First-principles data

Compound	Symmetry	Method	V/N [A^3/atom]	measured
FeSi-type AlPt	-	PET-MAD-S 1.6 (machine-learned potential)	14.5	-
bismuth telluride Bi₂Te₃	R-3m	PBE+D3(BJ)	33.6	volume = 33.87 Å³/atom (diffraction)